First-principles data

With PBEsol+U, we obtain for Pb2TiNbO6 in P4/mmm a calculated electronic band gap of 0.00 eV.
With AM05, we obtain for Hf2Zr2CN3 in Pmmm a DOS within ~0.2 eV of E<sub>F</sub> of 0.297 states/eV per atom.
With DFT-PBEsol, we obtain for V<sub>2</sub>PdGa in P4/mmm, #123 a cell volume per atom of 13.5 Å³/atom.
Calculations on InGaAlAs3 in P3m1 (-1.5% uniaxial strain along [0001]) with PBEsol on HSE06 bands with spin–orbit coupling yield a spherically averaged electron mobility μ<sub>n</sub> (300 K) of 4426 cm²/Vs, an electron mobility along the stress direction at room temperature of 3293 cm²/Vs, a μ<sub>n</sub> (⊥ stress, avg., 300 K) of 4992 cm²/Vs, a μ<sub>h</sub> (300 K, directional average) of 293.8 cm²/Vs, a hole mobility along the stress direction at room temperature of 102.1 cm²/Vs and a mean hole mobility transverse to the applied stress at room temperature of 389.6 cm²/Vs.
Calculations on NaBaAgSnS<sub>4</sub> in I-4, #82 with PET-OMat-S (machine-learned potential) (remark: without LO-TO splitting) yield a highest optical phonon frequency at Γ of 330 1/cm.
With SOGGA, we obtain for Cd<sub>9</sub>Li in P4/mmm, #123 (on the lattice of Ag9Li) a calculated electronic band gap of 0.00 eV.
Calculations on Ca<sub>2</sub>BiSbO<sub>6</sub> in R-3, #148 (on the lattice of Ba2BiSbO6) with MACE-MPA-0 (machine-learned potential) yield a frequency of the lowest Γ-point optical mode (negative values denote imaginary frequencies) of 55.42 1/cm.
Calculations on PbCr<sub>2</sub>I<sub>6</sub> in C2/m, #12 with rVV10 yield a magnetization M of 0.89 μB per atom.
With DFT-PBEsol, we obtain for V<sub>4</sub>AuCuC<sub>2</sub> in P-6m2, #187 an elastic tensor component C<sub>33</sub> of 309.4 GPa, an elastic tensor component C<sub>44</sub> of 69.26 GPa, a Hill-averaged Poisson ratio of 0.310, a longitudinal sound velocity v<sub>l</sub> (polycrystalline) of 6.053 km s⁻¹, an aggregate shear-wave velocity V<sub>S</sub> of 3.174 km s⁻¹ and a Debye temperature from elastic wave velocities of 466.5 K.
With DFT-r2SCAN, we obtain for CaV<sub>2</sub>O<sub>6</sub> in C2/m, #12 (-1% uniaxial strain along [001]) a b-axis length of 3.644 Å, a lattice parameter c of 7.062 Å, a nearest-neighbor distance averaged over all atoms of 1.773 Å, a shortest O–neighbor distance in the first coordination shell of 1.621 Å and a longest O bond length in the first coordination shell of 1.979 Å. When CaV2O6 (C2/m) is measured, a = 10.049, b = 3.671, c = 7.033 Å (powder XRD, on the paper's own axes).
Calculations on Nb<sub>6</sub>C<sub>3</sub>N<sub>2</sub> in C2/m, #12 with DFT-r2SCAN yield a room-temperature resistivity of 39.5 uOhm cm.
Calculations on K<sub>3</sub>MoO<sub>3</sub>F<sub>3</sub> in R3, #146 with DFT-PBEsol (remark: without LO-TO splitting) yield a highest optical phonon frequency at Γ of 889 1/cm.
With PET-OMat-S (machine-learned potential), we obtain for CaLaAgSe<sub>3</sub> in P2<sub>1</sub>/m, #11 a cell volume per atom of 26.5 Å³/atom.
Calculations on In<sub>2</sub>Al<sub>4</sub>P<sub>3</sub>As<sub>3</sub> in P3m1, #156 with DFT-r2SCAN yield a calculated direct band gap of 1.420 eV.
Calculations on NiGaAs in P4/nmm with DFT-HSE06 yield a calculated electronic band gap of 0.00 eV.
Calculations on BaCdO<sub>2</sub> in P3<sub>1</sub>21, #152 (on the lattice of BaZnO2) with r2SCAN+D3(BJ) (remark: without LO-TO splitting) yield a highest optical phonon frequency at Γ of 692 1/cm.
Calculations on Ni5SiAs in P4/mmm with MACE-MPA-0 (machine-learned potential) yield an E<sub>f</sub> of -0.35 eV/atom.
With DFT-r2SCAN, we obtain for Ti<sub>3</sub>Si in I4/mmm, #139 (on the lattice of Ti3Ge) a frequency of the lowest Γ-point optical mode (negative values denote imaginary frequencies) of 178.2 1/cm, a basal-plane resistivity due to electron-phonon scattering at room temperature of 42.77 uOhm cm, a phonon-limited resistivity along the c axis at room temperature of 63.33 uOhm cm, an electron-phonon interaction constant lambda of 0.516 and a mean free path of electrons at room temperature of 3.052 nm.
Calculations on Zr<sub>2</sub>S in P6<sub>3</sub>/mmc, #194 (+1.5% uniaxial strain along [0001]) with DFT-HSE06 yield a DOS within ~0.2 eV of E<sub>F</sub> of 0.340 states/eV per atom, an E<sub>strained</sub> − E<sub>unstrained</sub> of 3.241 meV/atom and a σ<sub>uniaxial</sub> (tensile > 0) of 3.481 GPa.
With DFT-r2SCAN, we obtain for MgCd2SeTe2 in Cm (at 2 GPa) a longest Mg bond length in the first coordination shell of 2.755 Å and a change in cell volume of -4.145 %.
With DFT-r2SCAN, we obtain for Hg3ZnSe3Te in R3m an E<sub>f</sub> of -0.36 eV/atom.
Calculations on ordered Sc<sub>0.25</sub>In<sub>0.25</sub>Al<sub>0.5</sub>N in P-4m2, #115 (at 2.5 GPa) with DFT-PBEsol (remark: without LO-TO splitting) yield a highest optical phonon frequency at Γ of 747 1/cm.
With DFT-PBEsol, we obtain for ordered K<sub>0.5</sub>Na<sub>0.5</sub>AgSe in P-3m1, #164 an elastic tensor component C<sub>44</sub> of 13.54 GPa, a Hill-averaged Poisson ratio of 0.296, a longitudinal sound velocity v<sub>l</sub> (polycrystalline) of 3.305 km s⁻¹, an aggregate shear-wave velocity V<sub>S</sub> of 1.780 km s⁻¹ and a Debye temperature from elastic wave velocities of 205.0 K.
With DFT-r2SCAN, we obtain for Mn<sub>4</sub>C<sub>5</sub> in I4/m, #87 a frequency of the lowest Γ-point optical mode (negative values denote imaginary frequencies) of 125.5 1/cm.